Simulation summary

HSE06 run on orthopyroxene MgGeO3, -2.25% biaxial strain in the (001) plane, other dimensions held finished: computed VBM–CBM gap = 5.23 eV; vs experiment: unstrained MgGeO3 (Pbca): optical gap 5.68 eV (polycrystal, 295 K, diffuse reflectance)
DD-RSH-CAM run on vacancy-ordered double perovskite PtRb2Cl6 (Fm-3m) finished: computed VBM–CBM gap = 4.96 eV